DFT results

formula & symmetry & method & remark & volume [Å³/atom] & measured \\
\hline
Sr$_2$LaMg$_3$Pd$_6$Hg$_3$ & F222 & PBEsol & - & 21.5 & - \\
RaAg2SnS4 & I222 & PBEsol & - & 25.2 & - \\
WRu2Ir & Cmcm & SCAN+rVV10 & - & 13.8 & - \\
V$_4$Pd$_5$ & I4/mmm & MEAM (force field) & - & 14.4 & - \\
SrCa$_2$Cu$_3$O$_6$ & C2/m & r2SCAN & - & 12.2 & - \\
Sr4Zn & I4/mmm & PET-OMat-S (machine-learned potential) & - & 44.4 & - \\
Hf2TeSe7 & Pm & r2SCAN+SOC & - & 25.8 & - \\
NbWCl8 & C2 & LDA & - & 20.6 & - \\
Pd$_6$TeS$_5$ & R32 & PBEsol & - & 16.7 & - \\
AuSnSb & F-43m & AM05 & - & 25.4 & - \\
Cd$_4$HgS$_3$Te$_2$ & Cm & PBEsol & - & 28.2 & - \\
AuBe5-type HfNi$_5$ & - & PBEsol & - & 11.9 & - \\
MnFe$_2$F$_8$ & I-42m & CHGNet 0.3.0 (machine-learned potential) & not the ground state & 11.9 & - \\
RuIr$_3$S$_8$ & R-3 & MACE-MPA-0 (machine-learned potential) & - & 15.4 & - \\
WSSe & Pnnm & rev-vdW-DF2 & - & 19.3 & - \\
LiZnPO$_4$ (lithium zinc phosphate) & I-4 & PBEsol & - & 11.9 & LiZnPO4 (Cc): volume = 12.02 Å³/atom (diffraction) \\